Calculations on Ti2CN in P4/mmm (at 8 GPa) with DFT (LDA) yield a volume per atom of 9.1 Å3/atom.
Calculations on AlGaLuN3 in Imm2 with DFT-PBE yield a volume per atom of 10.7 Å3/atom.
Calculations on InAuSe2 in P-4m2 with MACE-MPA-0+D3(BJ) (machine-learned potential) yield a volume per atom of 27.6 Å3/atom.
As measured, MoGe2 (Pnma) has a volume of 15.65 Å³/atom (diffraction). Calculations on C11b MoGe2 with DFT-r2SCAN yield a volume per atom of 15.0 Å3/atom.
Calculations on Fe2PtNi5 in Pmmm (-2% biaxial strain in the (001) plane) with PET-OMat-S (machine-learned potential) yield a volume per atom of 11.5 Å3/atom.
Calculations on TaNbAsP in Imm2 (-3.6% biaxial strain in the (010) plane) with DFT-PBE yield a volume per atom of 16.1 Å3/atom.
Calculations on SnAuNi2 in Cmcm (uniaxial [100] strain of -1.2%) with PET-MAD-S 1.6 (machine-learned potential) yield a volume per atom of 14.4 Å3/atom.
Calculations on Ni2CoPtSi4 in Pm (uniaxial [010] strain of +0.8%) with GFN1-xTB (tight binding) (remark: doubtful: it relaxed to a cell whose proportions differ from the given one's by over 8%) yield a volume per atom of 14.0 Å3/atom.
Calculations on Pb2SSe in P4/mmm with SCAN yield a volume per atom of 27.8 Å3/atom.
With PBEsol+D3, we obtain for In4Se3S in P3m1 a volume per atom of 27.5 Å3/atom.
Calculations on Mo7Ti in C2/m (uniaxial [001] strain of -1%) with EAM (force field) yield a volume per atom of 15.8 Å3/atom.
In the lab, NbLiO3 (R3c) shows a volume of 10.55 Å³/atom (diffraction). Calculations on ferroelectric NbLiO3 in R3c with DFT-PBE yield a volume per atom of 10.9 Å3/atom.